Calculated properties

| Crystal | Space group | Case | Theory | Computed lowest direct bandgap [eV] | measured |
|---|---|---|---|---|---|
| NaLiI6O16 | P-4 | - | RPBE | 2.953 | - |
| tetragonal PtS | P42/mmc, #131 | +1.5% biaxial strain in the (100) plane, other dimensions held | GW (G0W0@PBE) | 1.097 | unstrained PtS (P42/mmc): optical gap = 0.8 eV (298 K) |
| beta-MgCl2 | P-3m1, #164 | +1.5% biaxial strain in the (0001) plane | DFT-LDA | 5.112 | unstrained MgCl2 (R-3m): band gap = 9.2 eV |
| rhombohedral Cr4S3Se3 | R3, #146 | - | GGA-PBE | 0.254 | - |
| anatase TiO2 | I41/amd | - | GW (G0W0@PBEsol) | 4.042 | smallest direct gap = 3.5 eV (anatase) |
| monoclinic ZnSiO3 | Cm, #8 | - | HSE06@PBE | 3.001 | - |
| spinel In2CdO4 | - | - | PBE0@PBE | 3.106 | - |
| tetragonal ZnCdSe2 | P-4m2, #115 | - | GGA-PBEsol | 0.721 | ZnCdSe2 (alloy, F-43m): band gap = 2.1 eV (experimental value quoted from Adachi's 2009 compilation) |
| tetragonal ScLaMgO4 | I4mm, #107 | - | GW (G0W0@PBE) | 4.589 | - |
| CaCl2-type CaBr2 | Pnnm | +2.4% biaxial strain in the (100) plane | PBE+D3(BJ) | 4.452 | - |
| BiSbTa2O4S4 | - | freestanding sheet | GGA-PBEsol | 2.125 | - |
| BaI2 | P-62m | - | PBE+D3(BJ) | 2.954 | - |
| cubic AlGa3N4 | P-43m, #215 | +0.8% biaxial strain in the (001) plane | HSE06@PBE | 3.536 | AlGa3N4 (alloy, P63mc): band gap = 3.95 eV (film, 106 nm, 300 K, spectroscopic ellipsometry) |
| SnSi5C6 | P3m1 | - | mBJ | 2.941 | - |
| orthorhombic ZnGeO3 | Ibam, #72 | on the lattice of ZnSiO3 | PBE0@PBE | 5.058 | - |
| BN | P-6m2 | +3% biaxial strain in the (0001) plane, other dimensions held | HSE06@PBE | 5.551 | BN (hexagonal (h-BN), P63/mmc): smallest direct gap = 6.45 eV (film, doped, 300 K, photocurrent excitation spectroscopy) |
| cubic InN | - | - | PBE0 | 1.049 | band gap = 0.61 eV (zincblende, direct) |
| Al2Se3 | R3 | - | PBEsol+D3(BJ) | 1.293 | Al2Se3 (defect wurtzite, P63mc): band gap = 3.1 eV (300 K) |
| monoclinic Sc2GeSiO7 | Cm, #8 | +1.6% biaxial strain in the (001) plane | HSE | 6.598 | - |
| orthorhombic AuRbSe | Cmcm, #63 | +2.4% biaxial strain in the (100) plane, other dimensions held | r²SCAN | 2.316 | - |
| tetragonal La2O3 | P-4m2, #115 | - | HSE | 3.600 | La2O3 (C-form, Ia-3): optical gap = 5.6 eV (film, onset of strong absorption, UV absorption edge) |
| monoclinic Al2GaAsSb2 | Pm, #6 | +2.25% shear strain between [010] and [100] | GGA-PBEsol | 0.315 | - |
| trigonal Ca2NH | P-3m1, #164 | on the lattice of Ca2NF | HSE06@PBE | 2.924 | - |
| tetragonal AlScBi2O6 | P4/mmm, #123 | - | optB86b-vdW | 1.066 | - |